Simulation summary

| Crystal | Symmetry | Case | Method | Computed band gap [eV] | observed |
|---|---|---|---|---|---|
| C2HgN2O2 | Cmce | under an applied pressure of 1.5 GPa | r²SCAN+D3(BJ) | 3.90 | C2HgN2O2 (Cmce) at ambient pressure: optical gap 4.4 eV (optical measurement) |
| Ru2SrO6 | P-31m | (11-20)-plane biaxial strain: +1.5% | HSE06 | 0.00 | unstrained Ru2SrO6 (P-31m): band gap 0.4 eV (single crystal, 10 K, Ru L3 RIXS) |
| Sn5AuCo4 | P4/mmm | - | BEEF-vdW | 0.00 | - |
| CrNaCs2I6 | P-3m1 | - | HSE06 | 1.95 | - |
| TaSn3S5Te3 | P3m1 | - | rev-vdW-DF2 | 0.00 | - |
| Ru2YBP | Cmcm | - | PBEsol | 0.00 | - |
| MnPdIrFe | I-4m2 | - | PBEsol | 0.00 | - |
| HfSnSe4 | P-42c | - | HSE06 | 0.64 | - |
| Bi2Si3O9 | P63/m | at 6 GPa | DD-RSH-CAM | 6.33 | - |
| Pb4SbAsBr2 | I-4m2 | +4.5% (001) biaxial strain, out-of-plane dimension fixed | rev-vdW-DF2 | 0.00 | - |
| AlGa7Te2Se6 | P3m1 | under an applied pressure of 4 GPa | HSE06+D3 | 1.14 | - |
| C6H18Cr2N12 | R-3 | ε = +1.6% along [1-100], all other strain components zero | HSE06 | 4.71 | - |
| molybdenum(IV) selenide | C2/m | under an applied pressure of 1 GPa | r²SCAN+rVV10 | 0.00 | MoSe2 (layer-type, P63/mmc) at ambient pressure: band gap 1.1 eV |
| 1T-niobium(IV) sulfide | P-3m1 | ε = +2% along [11-20], all other strain components zero | MVS | 0.00 | unstrained NbS2 (2H, P63/mmc): band gap 0 eV (a metal, no gap) |
| y-YPS | - | (001)-plane biaxial strain: +1% | WC | 5.27 | - |
| SnGe14Si | R3m | - | GFN1-xTB (tight binding) | 0.00 | - |